Cs (space group P6₃/mmc, #194), (0001) surface plane, 4.4 Å thick film by GGA-PBE → work function 2.2 eV; vs measured: Cs (A2 (bcc), Im-3m): work function = 1.94 eV (photoelectric)
AlGaO₃ (space group R3c, #161), (11-20) surface plane, 7.3 Å thick film by PBE+D3(BJ) → theoretical band gap 2.4 eV; vs measured: AlGaO3 (alloy, R-3c): band gap = 6.45 eV (film, XPS energy-loss onset)